Calculated properties

## rhombohedral sodium bismuth disulfide (R-3m, rhombohedral), neutral V_Na, 28 atoms per supercell
LDA results
calculated largest energy gap near the Fermi level: 1.263 eV
calculated energy gap between occupied and unoccupied states: 0.000 eV
experimental value: NaBiS2 (alloy, Fm-3m): band gap 1.4 eV (nanostructure, optical absorption)

## cubic cesium hexachlororhenate(IV) (Fm-3m, cubic), Se_Cl, 1-in-24 replacement
LDA results
calculated largest energy gap near the Fermi level: 0.449 eV
calculated energy gap between occupied and unoccupied states: 0.000 eV

## InGaAlSb3 (P1), neutral In vacancy (site 2 of 2), 24-atom cell
PBEsol results
calculated largest energy gap near the Fermi level: 0.207 eV
calculated energy gap between occupied and unoccupied states: 0.000 eV

## tetragonal dipotassium tetrachloroplatinate (P4/mmm, tetragonal), Sb_Pt, 25% Sb-doped
r²SCAN results
remark: doubtful
calculated largest energy gap near the Fermi level: 1.208 eV
calculated energy gap between occupied and unoccupied states: 0.752 eV